Task: estimate the HISS+SOC result for cubic AlAgPdHf (space group No. 216) (at a pressure of 20 GPa).
Answer: volume 15.2 Å³/atom

Q: What does DFT (PBEsol) give for trigonal InLiKCsCl6 (space group No. 156)?
A: The volume is 27.3 Å³/atom.

Task: estimate the r²SCAN+D3(BJ) result for orthorhombic B4Se4Cl3F (space group No. 38).
Answer: volume 23.7 Å³/atom

Q: What does PET-OMat-S+D3(BJ) (machine-learned potential) give for tetragonal In2CuAgTe4 (space group No. 82) (at a pressure of 3 GPa)?
A: The volume is 29.8 Å³/atom.

Q: What does HSE06 hybrid DFT give for trigonal Cd3MgTe4 (space group No. 156)?
A: The volume is 35.0 Å³/atom.

Task: estimate the PET-MAD-S 1.6 (machine-learned potential) result for hexagonal La2TeSeH2 (space group No. 187).
Answer: volume 21.8 Å³/atom

Task: estimate the r2SCAN meta-GGA result for rhombohedral MoCr3Ti2 (space group No. 166).
Answer: volume 14.1 Å³/atom

Task: estimate the PET-MAD-S 1.6 (machine-learned potential) result for monoclinic AuCu5 (space group No. 12).
Answer: volume 12.6 Å³/atom

Task: estimate the BEEF-vdW result for MgAg2SiS4 (space group I-4).
Answer: volume 22.5 Å³/atom

Q: What does r2SCAN meta-GGA give for monoclinic Cu2Y2Zn2As3P (space group No. 8)?
A: The volume is 19.0 Å³/atom.

Task: estimate the DFT (PBEsol) result for rhombohedral AlCo3Sc2 (space group No. 166).
Answer: volume 13.7 Å³/atom

Task: estimate the r²SCAN-L result for orthorhombic HgCu2GeS2Te2 (space group No. 42) ((010) plane strained biaxially by +1.6%).
Answer: volume 25.0 Å³/atom

Q: What does optB88-vdW give for tetragonal Ag2ZrHf (space group No. 99)?
A: The volume is 19.8 Å³/atom.

Task: estimate the HSE06 hybrid DFT result for tetragonal SiGe9 (space group No. 119) (under uniaxial strain of +0.8% in the [110] direction).
Answer: volume 22.7 Å³/atom

Task: estimate the OFR2 result for hexagonal aluminum diboride (AlB2) (space group No. 191) (under uniaxial strain of -1% in the [0001] direction).
Answer: volume 8.5 Å³/atom

Task: estimate the r2SCAN meta-GGA result for rhombohedral TaLaCa2O6 (space group No. 148) ((0001) plane strained biaxially by -0.8%).
Answer: volume 14.3 Å³/atom

Task: estimate the HISS result for tetragonal Cd2AsI (space group No. 122).
Answer: volume 33.7 Å³/atom

Task: estimate the SG4 result for Zn3GeAl (space group P63mc).
Answer: volume 15.6 Å³/atom

Task: estimate the HSE06 hybrid DFT result for hexagonal TaLuN2 (space group No. 194).
Answer: volume 11.5 Å³/atom

Task: estimate the PET-OMat-S (machine-learned potential) result for tetragonal PdLaSi (space group No. 109) (under uniaxial strain of +1.5% in the [110] direction).
Answer: volume 22.6 Å³/atom

Q: What does r2SCAN meta-GGA give for In2Ni2BiSb (space group P-4m2)?
A: The volume is 20.9 Å³/atom.

Q: What does r²SCAN+rVV10 give for rhombohedral Ga4SeTe5 (space group No. 166)?
A: The volume is 26.1 Å³/atom.

Task: estimate the r2SCAN meta-GGA result for SrLaNi4 (space group F-43m).
Answer: volume 16.3 Å³/atom

Task: estimate the PET-OMat-S (machine-learned potential) result for Mg2CdO3 (space group P-3m1) (at 4 GPa).
Answer: volume 10.7 Å³/atom

Task: estimate the PET-OMat-S (machine-learned potential) result for monoclinic Ca2Cs4Te3S (space group No. 8).
Answer: volume 48.3 Å³/atom

Q: What does r2SCAN meta-GGA give for monoclinic In3ScLa2Te6 (space group No. 8)?
A: The volume is 36.0 Å³/atom.

Q: What does MS-B86bl give for cubic Co4Ag3Si4 (space group No. 217)?
A: The volume is 14.4 Å³/atom.

Q: What does DFT (PBEsol) give for rock-salt SrSe (space group Fm-3m) (-3.6% biaxial strain in the (001) plane)?
A: The volume is 27.9 Å³/atom.
When unstrained SrSe (Fm-3m) is measured, the volume is 30.23 Å³/atom (diffraction).

Task: estimate the EAM (force field) result for cubic CuTa3 (space group No. 223).
Answer: volume 16.9 Å³/atom

Q: What does DFT-LDA give for cubic CuZnSi (space group No. 216)?
A: The volume is 14.4 Å³/atom.

Q: What does HSE06 hybrid DFT give for MgPb2S2Se (space group Immm)?
A: The volume is 24.4 Å³/atom.

Q: What does r2SCAN meta-GGA give for C40 chromium disilicide (space group No. 180) ((0001) plane strained biaxially by -3%)?
A: The volume is 11.1 Å³/atom.
In the lab, unstrained CrSi2 (P6422) shows a volume of 12.02 Å³/atom (diffraction).